Calculated properties

In2SiS3 (P-1, no. 2) by HSE → calculated minimum vertical gap between the valence and conduction bands 2.36 eV, D_calc 3.48 g/cc, energy above the lowest-energy combination of other phases 76 meV/atom
Cd5Te4S (R3m, no. 160) by HSE06+D3 → calculated minimum vertical gap between the valence and conduction bands 1.19 eV, D_calc 5.81 g/cc, energy above the lowest-energy combination of other phases 32 meV/atom
NiVO4 (Cmcm, no. 63) by HSE → calculated minimum vertical gap between the valence and conduction bands 1.20 eV, D_calc 4.34 g/cc, energy above the lowest-energy combination of other phases 183 meV/atom
RbHo2Cu3S5 (Cmcm, no. 63) by HSE (remark: 4f levels left out) → calculated minimum vertical gap between the valence and conduction bands 2.51 eV
NaClF4 (I4/mcm, no. 140) by HSE → calculated minimum vertical gap between the valence and conduction bands 5.28 eV
MgZnGe2As4 (I-4, no. 82) by HSE → calculated minimum vertical gap between the valence and conduction bands 1.13 eV, D_calc 4.67 g/cc, energy above the lowest-energy combination of other phases 14 meV/atom
Ruddlesden-Popper Ba3Zr2S7 (I4/mmm, no. 139) by HSE → calculated minimum vertical gap between the valence and conduction bands 1.57 eV; vs experiment: Ba3Zr2S7 (P42/mnm): band gap = 1.28 eV (single crystal, 295 K, photoluminescence peak)
NaCN2H (Pbcm) by HSE → calculated minimum vertical gap between the valence and conduction bands 5.65 eV
ZnAlSbTe (R3m, no. 160) by HSE → calculated minimum vertical gap between the valence and conduction bands 2.05 eV
La3BeCrS7 (P63, no. 173) by HSE → calculated minimum vertical gap between the valence and conduction bands 2.18 eV
C-type lutetium oxide by HSE → calculated minimum vertical gap between the valence and conduction bands 5.36 eV; vs experiment: band gap = 5.8 eV (cubic)
Nd3Au3Bi4 (I-43d, no. 220) by HSE (remark: 4f levels left out) → calculated minimum vertical gap between the valence and conduction bands 0.78 eV
RbGa3 (I-4m2, no. 119) by HSE → calculated minimum vertical gap between the valence and conduction bands 0.78 eV, calculated band gap with SOC 0.57 eV
Tl4TeSe3 (C2/c, no. 15) by HSE → calculated minimum vertical gap between the valence and conduction bands 0.67 eV, calculated band gap with SOC 0.55 eV
LiMn(CO3)2 (P-1, no. 2) by HSE → calculated minimum vertical gap between the valence and conduction bands 3.12 eV
Si2(CN2)N2 (Aea2) by HSE → calculated minimum vertical gap between the valence and conduction bands 5.82 eV
zincblende GeSi by r²SCAN0 → calculated minimum vertical gap between the valence and conduction bands 3.55 eV, D_calc 3.98 g/cc, energy above the lowest-energy combination of other phases 11 meV/atom
K2P2S6 (Immm, no. 71) by HSE → calculated minimum vertical gap between the valence and conduction bands 2.65 eV
γ-eucryptite (LiAlSiO4) (Pc, no. 7) by HSE → calculated minimum vertical gap between the valence and conduction bands 7.10 eV
Ba3SiI2 (Fddd, no. 70) by HSE → calculated minimum vertical gap between the valence and conduction bands 0.58 eV
Ag4As2O5 (Pnna, no. 52) by HSE → calculated minimum vertical gap between the valence and conduction bands 3.20 eV
Cu2HgSiTe2S2 (C2) by HSE → calculated minimum vertical gap between the valence and conduction bands 1.01 eV, calculated band gap with SOC 0.95 eV
PtCrO4 (Cmmm, no. 65) by HSE → calculated minimum vertical gap between the valence and conduction bands 0.47 eV
Ge2V3O8 (Cmce, no. 64) by HSE → calculated minimum vertical gap between the valence and conduction bands 1.64 eV, D_calc 5.05 g/cc
Na6(PO4)2·H2O (C2/c, no. 15) by HSE → calculated minimum vertical gap between the valence and conduction bands 6.57 eV
Y2MoO6 (I-42m, no. 121) by HSE → calculated minimum vertical gap between the valence and conduction bands 5.24 eV
pyrochlore neodymium stannate by HSE (remark: 4f levels left out) → calculated minimum vertical gap between the valence and conduction bands 4.44 eV; vs experiment: band gap = 3.5 eV (pyrochlore)
ZnSb2O5 (Pbca, no. 61) by HSE → calculated minimum vertical gap between the valence and conduction bands 2.55 eV
gamma-CuI (F-43m) by HSE → calculated minimum vertical gap between the valence and conduction bands 2.67 eV; vs experiment: band gap = 3.0 eV (approximate)
SrAlSiN3 (Cc, no. 9) by HSE → calculated minimum vertical gap between the valence and conduction bands 4.73 eV, calculated band gap with SOC 4.60 eV
SrH2Cl4 (Fddd, no. 70) by HSE → calculated minimum vertical gap between the valence and conduction bands 7.01 eV
Na2SiTeO6 (R3, no. 146) by HSE → calculated minimum vertical gap between the valence and conduction bands 5.40 eV